Task: estimate the PET-OMAD-S (machine-learned potential) result for Hf₄AlC₃ (P6₃/mmc).
Answer: compression modulus 160 GPa

Task: estimate the MACE-MPA-0 (machine-learned potential) result for TiPt₂Al₃ (P3̄m1).
Answer: compression modulus 129 GPa

Task: estimate the MACE-MPA-0 (machine-learned potential) result for TiSiO₄ (Cmmm).
Answer: compression modulus 248 GPa

Task: estimate the DFT-LDA result for Sc₂SeTe₂ (R3m).
Answer: compression modulus 36 GPa

Q: What does vdW-DF2 give for ordered Mg₀.₅Zn₀.₅Se (P3m1)?
A: The compression modulus is 42 GPa.

Q: What does GGA-PBEsol give for Ga₃P₂Sb (P3m1) (in the In₃P₂Sb lattice)?
A: The compression modulus is 19 GPa.

Q: What does MACE-MPA-0 (machine-learned potential) give for Mn₂OTe (P3m1) (remark: doubtful: it relaxed to a cell whose proportions differ from the given one's by over 8%)?
A: The compression modulus is 50 GPa.

Q: What does AM05 give for rock-salt ZrC (Fm-3m)?
A: The compression modulus is 236 GPa.
In the lab, it shows a bulk modulus of 220 GPa (single crystal, 298 K).

Q: What does SevenNet-l3i5 (machine-learned potential) give for HfGeSi₂O₈ (P2)?
A: The compression modulus is 184 GPa.

Q: What does r2SCAN meta-GGA give for LuNbO₄ (P2/c)?
A: The compression modulus is 167 GPa.

Q: What does GGA-PBE give for Ru4GeSi3 (R3)?
A: The compression modulus is 197 GPa.

Task: estimate the DFT-LDA result for SnGe₂ (P3m1).
Answer: compression modulus 60 GPa

Task: estimate the SevenNet-l3i5 (machine-learned potential) result for Hf₂GeSiO₈ (C2/m).
Answer: compression modulus 222 GPa

Task: estimate the GGA-PBEsol result for HfWB (P3m1) (on the lattice of HfWC).
Answer: compression modulus 243 GPa

Q: What does MACE-MPA-0 (machine-learned potential) give for 2H-CuInO₂?
A: The compression modulus is 109 GPa.

Q: What does SevenNet-l3i5 (machine-learned potential) give for zinc-blende Si₀.₅Ge₀.₅?
A: The compression modulus is 79 GPa.

Task: estimate the GGA-PBEsol result for SrGaGeH (P3m1).
Answer: compression modulus 53 GPa

Task: estimate the PET-OMAD-S (machine-learned potential) result for BeSe (F-43m) (on the lattice of BeS).
Answer: compression modulus 150 GPa
As measured, unstrained BeSe (zinc blende (B3), F-43m) has a bulk modulus of 92.2 GPa (powder, 300 K).

Q: What does MACE-MPA-0 (machine-learned potential) give for AgCd₂InSe₄ (Cm)?
A: The compression modulus is 39 GPa.

Q: What does PET-OMat-S+D3(BJ) (machine-learned potential) give for MgZn₂S₂Se (P3m1)?
A: The compression modulus is 65 GPa.

Q: What does PET-OMAD-S (machine-learned potential) give for PtZnSeTe (P4/mmm)?
A: The compression modulus is 100 GPa.

Task: estimate the MACE-MPA-0 (machine-learned potential) result for ordered Sn₀.₂₅Si₀.₇₅O₂ (Immm).
Answer: compression modulus 248 GPa

Task: estimate the PET-OMat-S (machine-learned potential) result for ordered Ta₀.₇₅Nb₀.₂₅N (C2/m).
Answer: compression modulus 344 GPa

Task: estimate the DFT-LDA result for 2H-Si.
Answer: compression modulus 97 GPa
When Si (Fd-3m) is measured, the bulk modulus is 98 GPa (isothermal).

Task: estimate the GGA-PBE result for cubic BaPbO3 (Pm-3m).
Answer: compression modulus 92 GPa

Task: estimate the PBE+D3(BJ) result for ordered AlTe₀.₅Se₀.₅ (R3m).
Answer: compression modulus 28 GPa

Task: estimate the PET-MAD-S 1.6 (machine-learned potential) result for ordered Ta₀.₅Nb₀.₅N (P6̄).
Answer: compression modulus 265 GPa

Q: What does SevenNet-0 (machine-learned potential) give for Sr₂NbSnO₆ (P4/mmm)?
A: The compression modulus is 140 GPa.

Q: What does CHGNet 0.3.0 (machine-learned potential) give for IrSn₂ (Fm3̄m)?
A: The compression modulus is 111 GPa.

Q: What does SevenNet-l3i5 (machine-learned potential) give for TiNbCo4 (F-43m)?
A: The compression modulus is 197 GPa.

Task: estimate the MACE-MPA-0 (machine-learned potential) result for Co₅PdNi (Cm).
Answer: compression modulus 193 GPa

Q: What does DFT-LDA give for rock-salt InP (Fm-3m)?
A: The compression modulus is 90 GPa.
When InP (Fm-3m) is measured, the bulk modulus is 130 GPa (NaCl, high-pressure phase, extrapolated to zero pressure, ADXD).